First-principles data

Compound, Symmetry, Case, experimental value, Theory, Remark, Result
La3AlS, Pm-3m, -, -, WC, -, DOS within ~0.2 eV of EF 0.652 states/eV per atom
Y3RhGa3Si2, P-62m, -, -, HSE06, -, DOS within ~0.2 eV of EF 0.196 states/eV per atom
Ag3BiSe4, P-43m, -, -, LDA, -, DOS within ~0.2 eV of EF 0.645 states/eV per atom
SRO, I4/mcm, -0.5% biaxial strain in the (110) plane, "unstrained SrRuO3 (Pnma): ordered moment = 1.4 μB (for Ru, neutron powder diffraction)", r²SCAN, -, DOS within ~0.2 eV of EF 0.249 states/eV per atom; spin polarization ratio near the Fermi energy -92.74 %; maximum local spin moment 1.241 μB; energy relative to the unstrained structure 0.758 meV per atom; average in-plane stress (tensile positive) -2.062 GPa
AgZrZnSn, Pmmm, -, -, PBEsol, -, DOS within ~0.2 eV of EF 0.339 states/eV per atom; ⟨vF⟩ 6.424 10⁵ m/s; Voigt–Reuss–Hill shear modulus 55.44 GPa; modulus of elasticity (Hill average) 142.4 GPa; ħω_p (directional average) 4.741 eV; ρ0λ averaged over transport directions 15.55 10⁻¹⁶ Ω m²
KZn2Cd2As3, R-3m, -, -, mBEEF, -, DOS within ~0.2 eV of EF 0.064 states/eV per atom
Sc2ZnAl3, R-3m, -0.75% biaxial strain in the (0001) plane, -, PBEsol, -, DOS within ~0.2 eV of EF 0.713 states/eV per atom; energy relative to the unstrained structure 1.318 meV per atom; average in-plane stress (tensile positive) -1.678 GPa
SrYRu2Ge2, P4mm, -, -, MS0, -, DOS within ~0.2 eV of EF 0.601 states/eV per atom
SrLiCu2, R-3m, -, -, WC, doubtful, DOS within ~0.2 eV of EF 0.365 states/eV per atom
NbWGe2Si2, P4mm, -, -, r²SCAN, -, DOS within ~0.2 eV of EF 0.240 states/eV per atom; ħω_p (directional average) 3.744 eV; basal-plane Drude plasma energy ħω_p 4.338 eV; Drude ħω_p (c-axis component) 2.100 eV; ρ0λ averaged over transport directions 22.61 10⁻¹⁶ Ω m²; resistivity–mean free path product in the basal plane 16.93 10⁻¹⁶ Ω m²
Al2Zr2Zn, I4/mmm, -, -, r²SCAN, -, DOS within ~0.2 eV of EF 0.757 states/eV per atom; ħω_p (directional average) 4.591 eV; basal-plane Drude plasma energy ħω_p 4.981 eV; Drude ħω_p (c-axis component) 3.690 eV; ρ0λ averaged over transport directions 11.67 10⁻¹⁶ Ω m²; resistivity–mean free path product in the basal plane 9.672 10⁻¹⁶ Ω m²
Hg2Al, Cmmm, -, -, r²SCAN, -, DOS within ~0.2 eV of EF 0.391 states/eV per atom
CuAl5, C2/m, -, -, PBEsol, -, "DOS within ~0.2 eV of EF 0.375 states/eV per atom; Voigt–Reuss–Hill shear modulus 39.19 GPa; modulus of elasticity (Hill average) 103.3 GPa; Poisson's ratio (Hill) 0.318; speed of sound (longitudinal, polycrystalline) 6.386 km/s; vt (polycrystal) 3.300 km/s"
YCuMnGe2, I-4m2, -, -, r²SCAN, -, DOS within ~0.2 eV of EF 0.396 states/eV per atom; spin polarization ratio near the Fermi energy -36.84 %; maximum local spin moment 3.651 μB
SiB, R3m, on the lattice of AlB, -, r2SCAN+SOC, -, DOS within ~0.2 eV of EF 0.245 states/eV per atom; ⟨vF⟩ 13.19 10⁵ m/s
D022 niobium trialuminide, -, -, -, HSE06, -, DOS within ~0.2 eV of EF 0.072 states/eV per atom
Ag2Cu5Al, I4/mmm, on the lattice of Ag2Zn5Al, -, PBEsol, -, DOS within ~0.2 eV of EF 0.275 states/eV per atom
TiWPtAl3, Amm2, "-3% uniaxial strain along [010], other dimensions held", -, r2SCAN+SOC, -, DOS within ~0.2 eV of EF 0.272 states/eV per atom; energy relative to the unstrained structure 10.90 meV per atom; longitudinal stress in uniaxial tension (+) or compression (−) -8.078 GPa
AgBiTe2, R-3m, -, -, LDA, -, DOS within ~0.2 eV of EF 0.196 states/eV per atom; ⟨vF⟩ 5.901 10⁵ m/s
fluorite-type PtSn2, -, -, -, optB88-vdW, -, DOS within ~0.2 eV of EF 0.388 states/eV per atom; ⟨vF⟩ 8.732 10⁵ m/s
YScCuAg, F-43m, on the lattice of YScAuAg, -, PBEsol, -, DOS within ~0.2 eV of EF 0.691 states/eV per atom; ⟨vF⟩ 4.436 10⁵ m/s; ħω_p (directional average) 4.509 eV; ρ0λ averaged over transport directions 12.34 10⁻¹⁶ Ω m²
zinc tin antimonide, R3m, -, -, HSE06, -, DOS within ~0.2 eV of EF 0.043 states/eV per atom
CuCo3Pt2, P2/m, -, -, BLYP+SOC, -, DOS within ~0.2 eV of EF 1.171 states/eV per atom; maximum local spin moment 1.679 μB; largest single-atom μ_orb (magnitude) 0.088 μB
EuC2, I4/mmm, -, -, r²SCAN, -, DOS within ~0.2 eV of EF 1.536 states/eV per atom; ⟨vF⟩ 0.809 10⁵ m/s; spin polarization ratio near the Fermi energy 93.32 %; maximum local spin moment 6.568 μB
WV2TaC4, R3m, -, -, PBEsol, -, DOS within ~0.2 eV of EF 0.437 states/eV per atom; Voigt–Reuss–Hill shear modulus 208.7 GPa; modulus of elasticity (Hill average) 517.8 GPa; c11 592.3 GPa; c12 159.8 GPa; c13 232.7 GPa
MgAl, Pm-3m, -, -, r²SCAN, -, DOS within ~0.2 eV of EF 0.337 states/eV per atom; ⟨vF⟩ 13.53 10⁵ m/s
SrAg2GaGe, Imm2, -, -, optB86b-vdW, -, DOS within ~0.2 eV of EF 0.385 states/eV per atom
NbPd2Al, P4/mmm, at 6 GPa, -, r²SCAN, -, DOS within ~0.2 eV of EF 0.549 states/eV per atom; ⟨vF⟩ 5.003 10⁵ m/s
InCuAsO4, I-4, -, -, MGGAC, -, DOS within ~0.2 eV of EF 0.230 states/eV per atom
Sr2CaAl3, P4/mmm, on the lattice of Sr2CaMg3, -, HSE12, -, DOS within ~0.2 eV of EF 0.579 states/eV per atom
InPO2, R-3m, -, -, SCAN, -, DOS within ~0.2 eV of EF 0.163 states/eV per atom; ⟨vF⟩ 9.712 10⁵ m/s
Mo2CuRh, I4/mmm, on the lattice of Mo2IrRh, -, LDA (VWN), -, DOS within ~0.2 eV of EF 1.328 states/eV per atom; ⟨vF⟩ 2.830 10⁵ m/s